DFT results

* hcp barium: PET-MAD-S 1.6 (machine-learned potential) mean atomic volume 65.3 Å³ per atom; vs experimental value: Ba (Im-3m): volume = 62.50 Å³/atom (5 K, diffraction)
* gamma-titanium aluminide (space group P4/mmm), superlattice, 1/1 stacking: CHGNet 0.3.0 (machine-learned potential) mean atomic volume 16.3 Å³ per atom
* In₂AlP₃ (space group I-4m2): PET-OMat-S (machine-learned potential) mean atomic volume 24.4 Å³ per atom
* BeZnS₂ (space group P-4m2), -0.5% [100] uniaxial strain: r²SCAN mean atomic volume 16.9 Å³ per atom
* GaB3As4 (space group P-43m): GGA-PBE mean atomic volume 16.6 Å³ per atom
* BaPbF₄ (space group P4/mmm): LDA mean atomic volume 17.4 Å³ per atom
* antifluorite potassium sulfide: r²SCAN mean atomic volume 33.9 Å³ per atom; vs experimental value: volume = 33.65 Å³/atom (diffraction)
* spinel HgAl₂S₄: PBEsol+D3 mean atomic volume 19.0 Å³ per atom; vs experimental value: HgAl2S4 (I-4): volume = 22.07 Å³/atom (diffraction)